DFT results

AgBaGeNaS4 (I-4, #82) | DSH | calculated band gap Eg 3.35 eV
AlHfTi6 (P-6m2, #187) | PBEsol | calculated band gap Eg 0.00 eV
hexagonal lutetium sesquioxide | HSE06 | calculated band gap Eg 5.59 eV [observed: Lu2O3 (Ia-3): band gap = 5.5 eV (optical edge)]
Ac2BrIO8Sc4 (I4/mmm, #139) | HSE06 | calculated band gap Eg 3.10 eV
Ir3CuAl4 (I4/mmm), I4/mmm order with 50% unlike pairs | TASK | calculated band gap Eg 0.00 eV
CNNaO (R3m, #160), at p = 4 GPa | LDA | calculated band gap Eg 4.39 eV
anosovite-type tritantalum pentanitride, biaxially strained by +1% in the (100) plane | r²SCAN0 | calculated band gap Eg 3.23 eV
Cd2InSn (P2_1/m, #11) | LDA | calculated band gap Eg 0.00 eV
Ag2CuInS4 (I-42m) | HSE06 | calculated band gap Eg 0.00 eV
Hf4Ru5Zn (P4/mmm, #123) | LDA | calculated band gap Eg 0.00 eV
ordered Cd0.5Zn0.5Te (R3m, #160), biaxially strained by -3% in the (0001) plane | HSE06@PBE | calculated band gap Eg 1.56 eV
ordered Zr0.8Ti0.2Se (C2/m, #12) | LDA+U | calculated band gap Eg 0.00 eV
GaMnPd2 (Fm-3m, #225), lattice parameters set to Co2MnGa values | r²SCAN+SOC | calculated band gap Eg 0.00 eV
BiC2Pb3Y8 (Amm2, #38), biaxially strained by +1.6% in the (001) plane | HSE06 | calculated band gap Eg 0.00 eV
C4H6N2S2Sn (Pmmn, #59), at p = 3 GPa | HSE06+D3 | calculated band gap Eg 4.77 eV
SbCl5 (P63/mmc), at 0.5 GPa | rev-vdW-DF2 | calculated band gap Eg 1.15 eV
Ba2O8SrTa2 (R-3m, #166) | SOGGA | calculated band gap Eg 4.20 eV
elemental sulfur (S) (C2/c, #15) | LC-ωPBE | calculated band gap Eg 7.96 eV [observed: S (Fddd): band gap = 2.5 eV]
GeIrSi (Pnma, #62) | r2SCAN | calculated band gap Eg 0.00 eV
ordered GaI0.5Br0.5 (C2/m, #12) | r²SCAN-L | calculated band gap Eg 0.61 eV
C12H16Cl2AuN4O2 (P-1), +1.6% biaxial strain in the (001) plane | rVV10 | calculated band gap Eg 0.00 eV
GeN4SnZn2 (Pmn2_1, #31), biaxially strained by +2.25% in the (010) plane | DD-r²SCANH | calculated band gap Eg 1.71 eV
NaGaCl3Br (P1), on the lattice of AgGaCl3Br | DD-PBE0 | calculated band gap Eg 7.39 eV
C18H10Cl2O2S2 (P-1, #2), at p = 0.5 GPa | GW (G₀W₀@HSE06) | calculated band gap Eg 3.23 eV [observed: C18H10Cl2O2S2 (P-1) at ambient pressure: optical gap = 2.08 eV (295 K, optical spectroscopy)]
C22H32S4 (P-1) | HSE06+D3(BJ) | calculated band gap Eg 2.65 eV
GeO3Ti (P4mm, #99), lattice parameters set to GeZrO3 values | sX-LDA | calculated band gap Eg 2.59 eV
Co2Ag3Al3 (P4/mmm) | HSEsol | calculated band gap Eg 0.00 eV
C28H26N4S4 (P-1), at 4.5 GPa | MVS | calculated band gap Eg 0.72 eV
Cd5HgS5Te (P3m1, #156), at p = 4 GPa | revTPSS | calculated band gap Eg 0.00 eV
Co3Ga6Ni2Rh (I4/mmm, #139) | mBEEF | calculated band gap Eg 0.00 eV
CdRb2Si (Cmcm, #63) | PBE0 | calculated band gap Eg 1.24 eV
wolframite nickel tungsten oxide, +4.5% strain along [010], no Poisson relaxation | mBEEF | calculated band gap Eg 1.84 eV [observed: NiWO4 (P2/c): optical gap = 3.0 eV (from a Tauc plot that assumes an indirect gap, at room temperature, by optical absorption, on a platelet of compacted powder)]